At the r2SCAN meta-GGA level, YFe3 [R-3m] shows a density of states within about 0.4 eV of the Fermi level of 0.868 states/eV per atom, a spin polarisation near the Fermi level of -64.88 % and a largest spin moment on one atom of 2.635 μB. Experiment gives YFe3 (R-3m) an ordered moment of 1.77 μB (polycrystal, for Fe, 2 K, mean over Fe sites).